DFT (r2SCAN) predicts that Ca6La6NiGe11 (space group P21/m) has a V/N of 26 Å3/atom.

DFT (r2SCAN) predicts that ordered In0.5Ga0.5Te (space group Cm) has a formation energy from the elements of -0.4 eV atom⁻¹.

the study of a defect (r²SCAN+rVV10, against HSE06's band edges, with one trapped carrier's self-interaction removed) predicts that Al-site Zn in MgAlSbTe (space group Pc) has a ΔHf of the defect at EF = E_VBM + Eg/2 in its most favorable growth limit of -0.02 eV.

r²SCAN+rVV10 gives Cs2SiSb2 (space group Ibam) a formation energy from the elements of -0.5 eV atom⁻¹.

DFT (r2SCAN) predicts that the (1 0 0) facet of Fe3PtN (space group Pm-3m) has a γ_surf of 1.8 J m⁻².

DFT (PBEsol) predicts that the (122) surface of TiTaFeCoAs2 (space group Pmn21) (no spin) (remark: may be polar) has a γ_surf of 2.4 J m⁻².

r²SCAN+rVV10 predicts that beryllium difluoride (BeF2) (space group C2/m) has a net magnetic moment μ of 0.0 μB per atom.

hybrid DFT (HSE06) predicts that K2NaTlSn2O6 (space group Cm) has a calculated electronic band gap of 3.5 eV.

DFT (r2SCAN) predicts that Hf2TeO6 (space group P2_1) has a net magnetic moment μ of 0.0 μB per atom.

DFT (r2SCAN) gives K2NaSrCaY3Mn4O16 (space group P1) a calculated electronic band gap of 0.6 eV.

r²SCAN+U+rVV10 predicts that the (011) surface of Cu(HSO4)2 (space group P21/c) has an IP of 8.7 eV.

DFT (r2SCAN) predicts that a neutral Cu vacancy in NaCuS2 (space group C2/m) has a M_tot(with vacancy) − M_tot(pristine) of 0.00 Bohr magnetons.

r²SCAN+U predicts that brownmillerite-type Sr2Fe2O5 (space group Ima2) has a V/N of 14 Å3/atom. Experiment gives it a volume of 13.57 Å³/atom (diffraction).

DFT (r2SCAN) gives Ba3La2Sc5O13 (space group P4/mmm) a ρ of 5.47 g/cm³, an energy above the lowest-energy combination of other phases of 9 meV per atom, a cohesive energy Ec of 6.65 eV atom⁻¹ and a density of states at the Fermi level of 0.07 per eV per atom.

r²SCAN+U gives the (1 1 0) facet of Mg3CdV4F16 (space group Cmmm) a γ_surf of 0.9 J m⁻².

DFT (PBEsol) predicts that VPt4 (space group I4/m) has a shear modulus G of 110 GPa and an E of 293 GPa.

DFT (r2SCAN) predicts that TiNi15Cu14H16 (space group P4) has a formation energy from the elements of 0.0 eV atom⁻¹.

r²SCAN+rVV10 predicts that the (0 0 1) facet of MgSi4C3N2 (space group I-4m2) has a γ_surf of 3.1 J m⁻².

DFT (r2SCAN) predicts that β-Ta3Ge has a V/N of 17 Å3/atom.

DFT (r2SCAN) gives the (07-72) surface of Zr6Ru6OsAl (space group R-3) a work function φ of 3.6 eV.

DFT (r2SCAN) gives ZnTiTeO6 (space group P312) a V/N of 11 Å3/atom.

DFT (r2SCAN) predicts that the (0 0 1) facet of CuNb3O8 (space group P2_1/c) (on: cation) has an adsorption energy for CO bound to a cationic metal or metalloid centre of -1.15 eV.

DFT (r2SCAN) predicts that Tb2Ni2O7 (space group Fd-3m) has a shear modulus G of 114 GPa and an E of 289 GPa.

DFT (r2SCAN) gives LiGaGe2N4 (space group I-4) a r2SCAN electronic dielectric constant of 5.05.